Computed values

Formula	Space group	System	Method	Remark	Result	lab value
GaMg2CuTe4	I-42m, tetragonal	-	DFT-HSE06	-	calculated E_g 1.9 eV	-
Y2NaSe3 (0001) surface	P6_3/mmc, hexagonal	another cut	DFT-r2SCAN	-	γ_surf 0.6 J/m2	-
Rb3(SH)2(SeH)	P21/c	-	r²SCAN+rVV10	-	density ρ 2.80 g/cm³; energy relative to the most stable decomposition products 16 meV/atom; cohesive energy per atom 2.92 eV/atom	-
tetragonal stannous oxide	-	-	HSE06+D3	-	average volume per atom 16 A^3/atom	volume 18.13 Å³/atom (296 K, diffraction)
TcTl7P8O16F16	C2/m, monoclinic	-	r²SCAN+rVV10	-	ΔE_f -2.2 eV/atom	-
lanthanum tungsten nitride (LaWN3)	C2/c, monoclinic	(110) slab	DFT-r2SCAN	-	γ_surf 0.9 J/m2	-
Na8OS3	I4/mmm, tetragonal	-	TDDFT on the F centre (PBE0, in an embedded cluster)	-	mean F-band absorption energy E_abs from time-dependent DFT 2.62 eV; lowest F-center absorption energy (TDDFT) 2.34 eV; F-band splitting from TDDFT 0.84 eV	-
Ni7In2GaN2	Amm2	-	revTPSS	-	average volume per atom 11 A^3/atom	-
ReCuAgCl6	R3, rhombohedral	-	r²SCAN+rVV10	-	ΔE_f -0.8 eV/atom	-
BiScTe3	R3m	-	r²SCAN, for its lowest face	-	surface energy 0.07 J/m2	-
ThPb2O4	I4/mmm, tetragonal	-	DFT-r2SCAN	-	vertical energy spacing from the valence band edge to the next band below 1.11 eV	-
niobium trisulphide (NbS3)	P2_1/m, monoclinic	(001) slab	r²SCAN+rVV10	-	γ_surf 0.2 J/m2	-
Ti8Hg4N7	P-3m1, trigonal	-	DFT-r2SCAN	-	average volume per atom 13 A^3/atom	-
Zn2Pd2NiSr5	Cmc2_1, orthorhombic	-	DFT-r2SCAN	-	net magnetic moment μ 0.0 μ_B/atom	-
Hf2CSb2 (0001) surface	P-3m1, trigonal	-	DFT-r2SCAN	-	WF 4.7 eV	-
MgNb3Ru4	I4/mmm	neutral Nb vacancy	r²SCAN with the RPA's correction	-	Nb vacancy formation energy with RPA correction 2.29 eV	-
Al3SiCN3	Cmc2_1, orthorhombic	-	DFT-r2SCAN	-	B_0 212 GPa	-
KFeSi4O10	P21212	element: Li	r²SCAN+U	-	average binding energy per Li atom in the voids 2.79 eV; average Li intercalation voltage 2.79 V; volume increase of the Li-filled structure relative to the unfilled host 5.0 %; energy above competing phases after full Li insertion 25 meV/atom	-
AlMn2BiPbO8 (201) surface	Cm, monoclinic	-	r²SCAN+U+rVV10	-	γ_surf 0.9 J/m2	-
barium carbodiimide (BaCN2)	R3c, rhombohedral	-	DFT-r2SCAN	-	density ρ 3.71 g/cm³; energy relative to the most stable decomposition products 50 meV/atom; cohesive energy per atom 5.69 eV/atom	BaCN2 (orthorhombic, Pn21a or Pnma): density 3.11 g/cm³ (single crystal, X-ray density, X-ray diffraction)
Mg6Cd4Ti8O9	P-3m1	(0001) surface	DFT-r2SCAN	-	γ_surf 0.4 J/m2	-
Mg2ZnBeTe4	I-4	-	DFT-r2SCAN	-	average volume per atom 29 A^3/atom	-
HfMo7N12	Cm	(011) surface	DFT-r2SCAN	-	γ_surf 1.8 J/m2	-
Co3Mn5B32	P2/m, monoclinic	-	DFT-r2SCAN	-	modulus of elasticity in shear 221 GPa; Young's modulus E 522 GPa	-
Zr11Ge5O32 (001) surface	P-4, tetragonal	-	DFT-r2SCAN	-	γ_surf 1.2 J/m2	-
RhCoGe2 (101) surface	Pmn2_1, orthorhombic	-	RPBE	on the second side of (101), nearest to Co	dissociative adsorption barrier of gas-phase H2 (RPBE) 0.12 eV; DFT-RPBE H2 dissociation barrier relative to the adsorbed molecule 0.18 eV; RPBE transition-state energy for H2 dissociation 0.00 eV; RPBE dissociative adsorption energy of H2 (adjacent fragments) -0.07 eV	-
AlGaNi	F-43m, cubic	-	DFT-r2SCAN	-	net magnetic moment μ 0.0 μ_B/atom	-
ZrPbO4	P2/c, monoclinic	-	r²SCANh	-	calculated direct band gap 3.38 eV; density ρ 7.73 g/cm³; energy relative to the most stable decomposition products 34 meV/atom	-
WO2F	P4/mmm	-	DFT-r2SCAN	-	B_0 206 GPa	-
Cu2PdLa4Si3HCl	R3m, rhombohedral	-	DFT-PBEsol	-	density ρ 6.23 g/cm³; energy relative to the most stable decomposition products 4 meV/atom; N(E_F) 0.46 per eV per atom	-
LiGaO2	Pmc21	-	r²SCAN+rVV10	-	modulus of elasticity in shear 50 GPa; Young's modulus E 129 GPa	-
Al3BaNaN4	P-1, triclinic	-	DFT-HSE06	-	net magnetic moment μ 0.0 μ_B/atom	-